Computed values

DFT-PBEsol run on clausthalite (lead(II) selenide), (111) plane strained biaxially by -2% finished: strain energy = 5.263 meV atom⁻¹, mean in-plane normal stress in the tension-positive convention = -1.457 GPa
DFT-PBEsol run on HfSn3O8 (space group P-4m2) (remark: doubtful: it includes the strain energy of another functional's geometry) finished: formation enthalpy = -2.01 eV atom⁻¹
PET-OMat-S (machine-learned potential) run on SrO2 (space group Cmmm), at 4 GPa finished: enthalpy relative to the I4/mmm phase = 103.2 meV atom⁻¹
DFT-PBEsol run on La2Ni8GaCu (space group P-6m2) finished: ρ = 8.601 g cm⁻³, ⟨dNN⟩ = 2.495 Å, a-axis lattice constant = 5.028 Å, cell length c = 7.765 Å, average Cu-site bond length (6 nearest neighbors) = 2.442 Å
DFT-PBEsol run on Mn2Fe2CoNi3 (space group P4mm), biaxially strained by +3% in the (001) plane, cell otherwise fixed finished: near-Fermi-level density of states (DOS, window half-width ≈ 0.2 eV) = 1.231 states/eV per atom, spin polarization near the Fermi level = 26.81 %, maximum site-projected spin moment = 2.619 Bohr magnetons, strain energy = 23.39 meV atom⁻¹, mean in-plane normal stress in the tension-positive convention = 11.43 GPa
RPBE run on ordered In0.25Al0.75As (space group P-43m) finished: conduction-band effective mass = 0.09 m₀
DFT-PBE run on ordered Mg0.625Cd0.375S (space group P222), uniaxial strain ε = -0.5% along [100] finished: calculated minimum direct energy gap = 2.426 eV
SevenNet-l3i5 (machine-learned potential) run on CaCdZn4O6 (space group Cm) finished: volume per atom = 14.0 A^3/atom
DFT (LDA) run on Pb7SSe3Te3 (space group Cm), [100], [010] shear strain component = +3% (remark: doubtful: the cells may differ in a second way, such as a distortion that only some of them made, so their differences needn't come from the stated change) finished: strain energy = -0.470 meV atom⁻¹, σ_shear = 0.426 GPa
DFT-PBE run on molybdenum phosphide (MoP) (space group P6_3/mmc) finished: formation enthalpy = -0.63 eV atom⁻¹
r2SCAN+D3(BJ) run on moncheite (platinum ditelluride) finished: lowest zone-center optical phonon frequency (negative if imaginary) = 105.9 cm-1
DFT-r2SCAN run on fluorite cadmium(II) fluoride finished: volume per atom = 12.9 A^3/atom; vs measured: volume 13.03 Å³/atom (diffraction)
RPBE run on α-zirconium (space group P6_3/mmc) (remark: without LO-TO splitting) finished: highest optical phonon frequency at Γ = 151 cm-1
HSE06@PBE run on ordered Ga0.5Al0.5Sb (space group P-4m2), (001) plane strained biaxially by -1% finished: calculated energy band gap = 0.89 eV
PET-OMAD-S (machine-learned potential) run on Li2La2Ti3S10 (space group I4/mmm), pressurized to 4 GPa finished: volume per atom = 18.0 A^3/atom
PBE+D3(BJ) run on ordered W0.75Mo0.25S2 (space group P-6m2), (0001) plane strained biaxially by +3% finished: volume per atom = 18.2 A^3/atom